formula	symmetry	system	theory	remark	result	measured
Ni$_{8}$SnGeSi$_{6}$	No. 38	-	PBEsol	-	electronic DOS in a window of about ±0.4 eV centered on the Fermi energy 0.313 states/eV per atom; enthalpy of mixing ΔH$_{mix}$ from the Pmm2 end members Ni$_{4}$GeSi$_{3}$ and Ni$_{4}$SnSi$_{3}$ 4.222 meV atom⁻¹	-
ScSbSe$_{2}$Te	No. 160	2D form, 2 layers	LDA	doubtful	ionisation energy 6.24 eV	-
Ti4GeSi7	C2	neutral Ge-on-Si antisite (site 4 of 5), 24-atom cell, from the pure elements	r²SCAN	-	ΔE$_{f}$ 0.32 eV	-
Ga2TeSe	P-3m1	sheet, 2 layers	PET-OMAD-S+D3(BJ) (machine-learned potential)	-	cleavage energy E$_{cl}$ 0.50 J/m2	-
InAlSb$_{2}$	No. 115	-	PBEsol	-	a-axis lattice constant 4.484 Å; lattice constant c 6.332 Å	-
CdZnS$_{2}$(11$\bar{2}$0) surface	No. 156	5.9 Å film	PBE+D3	-	EA 3.86 eV	-
PtCu$_{3}$(111) surface	No. 221	4.3 Å film	r²SCAN	-	specific surface energy 1.66 J/m2	-
InGaP$_{2}$(11$\bar{2}$0) surface	No. 156	10.0 Å film	r²SCAN	-	nearest-neighbor distance averaged over all atoms 2.389 Å; film thickness measured between the outermost atomic centers 8.625 Å; shortest interatomic contact 2.299 Å	-
rutile SnO2	P42/mnm	neutral Li interstitial, 24-atom cell, O-rich	PBE	doubtful: it includes the strain energy of another functional's geometry	ΔE$_{f}$ -0.61 eV	-
SnPtSe$_{4}$	No. 12	2D form, 2 layers	r²SCAN+SOC	-	EA 4.85 eV	-
Ti2Mo5	Fmmm	-	PBEsol	-	a-axis lattice constant 3.124 Å; b lattice parameter 4.507 Å; lattice constant c 30.55 Å	-
HfZrTaSe6	-	Bi substituting for Se (next to 2 Ta and 1 Zr) in a sheet, 1 in 18	PW91	doubtful	work function 4.92 eV	-
Ge$_{6}$S$_{3}$Se$_{2}$Te	No. 156	neutral Se vacancy (V$_{\mathrm{Se}}$) (site 1 of 2), 36-atom cell, from the pure elements	PBEsol	-	ΔE$_{f}$ 2.49 eV	-
LiAlS$_{2}$	No. 160	-	PBEsol	-	a-axis lattice constant 3.761 Å; lattice constant c 19.25 Å	-
VNbS4	Cmmm	-	SevenNet-0 (machine-learned potential)	-	cell volume per atom 19.2 Å^3/atom	-
PbBr$_{2}$	No. 156	-	r²SCAN+rVV10	-	calculated largest eigenvalue gap in the neighborhood of the Fermi level 2.865 eV; calculated occupied-unoccupied gap 2.865 eV	PbBr2 (Pnma): optical gap = 3.93 eV (8 K, two-photon excitation spectroscopy)